When Ti4AuCu (P4/mmm) is calculated with DFT-r2SCAN, the volume is 16.1 Å³/atom.

When Mn2CoZn (P4mm) (pressurized to 5 GPa) is calculated with DFT-HSE06 (remark: doubtful: it relaxed to a cell whose proportions differ from the given one's by over 8%), the volume is 14.2 Å³/atom.

We ran r2SCAN+D3(BJ) on ZrTaSe4 (C2/m) and found that its volume is 23.6 Å³/atom.

When PtGe2 (Pnnm) (+3.6% uniaxial strain along [001]) is calculated with DFT-HSE06, the volume is 17.9 Å³/atom. As measured, unstrained PtGe2 (Pnnm) has a volume of 17.39 Å³/atom (diffraction).

We ran DFT-r2SCAN on B3N2As (I-4m2) ([001] axis strained uniaxially by -1.2%) and found that its volume is 8.1 Å³/atom.

When ordered PbS0.2Se0.6Te0.2 (I4mm) is calculated with GFN1-xTB (tight binding), the volume is 27.3 Å³/atom.

We ran DFT-r2SCAN on zircon scandium vanadate and found that its volume is 11.7 Å³/atom. Experimentally, it has a volume of 11.72 Å³/atom (diffraction).

We ran SCAN+rVV10 on AlNbO4 (aluminum niobate) (Cmmm) and found that its volume is 10.2 Å³/atom.

When TaMoAu2 (Cmmm) is calculated with DFT (LDA), the volume is 16.0 Å³/atom.

When Cu4Ni2Sn3Sb3 (R32) (+2% (11-20) biaxial strain) is calculated with DFT-HSE06, the volume is 18.6 Å³/atom.

When MnPt2Ni2 (C2/m) is calculated with r2SCAN+rVV10, the volume is 13.2 Å³/atom.

When Ag3CuAl4 (P4/mmm) is calculated with DFT-PBEsol, the volume is 15.5 Å³/atom.

When ordered Sr0.5Ca0.5ClBr (P-1) is calculated with optB88-vdW, the volume is 30.2 Å³/atom.

We ran DFT (LDA) on CsK2AsO4 (I-42m) and found that its volume is 18.8 Å³/atom.

We ran GFN1-xTB (tight binding) on SiGe3 (R3m) (-3% biaxial strain in the (0001) plane) and found that its volume is 22.8 Å³/atom.

When ordered In0.5Ga0.5As0.75Sb0.25 (P3m1) is calculated with DFT-PBEsol, the volume is 26.9 Å³/atom.